First-principles data

[r2SCAN+rVV10] PbSb2S4 in R-3m: conduction-band density of states effective mass = 0.56 m₀, lightest principal electron mass = 0.18 m₀, electron effective mass in the heaviest direction = 30.24 m₀, CB to CB+1 separation ΔE at the CBM k-point = 0.98 eV, m*_DOS,h = 1.04 m₀, minimum eigenvalue of the hole effective-mass tensor = 0.75 m₀
[r²SCAN] V7Pt in I4/mmm: total magnetic moment per atom = 0.0 μB per atom
[r2SCAN+rVV10] BaHgO2 in P21212: average volume per atom = 20 Å^3/atom [experiment: BaHgO2 (P6322): volume = 20.59 Å³/atom (diffraction)]
[HSE06+D3] ordered Hg0.5Zn0.5I2 in P21/m: average volume per atom = 37 Å^3/atom
[r2SCAN+rVV10] ZrTiS6 in P21/m: ΔH_f = -1.3 eV/atom
[r2SCAN+rVV10] RbTaOCl4 in Pmn21: piezoelectric d coefficient for hydrostatic loading = 11.3 pC/N, algebraically smallest principal piezoelectric strain constant under a polar-axis field = -10.1 pC/N, largest shear component of the piezoelectric tensor d_ij = 31.7 pC/N, k²_max (thickness-shear mode) = 11.1 %
[r²SCAN] BaLaFeO4 in I4mm: electron effective mass m* = 24.45 m₀
[HSE06] FrLaO2 in P4/nmm: ΔH_f = -2.5 eV/atom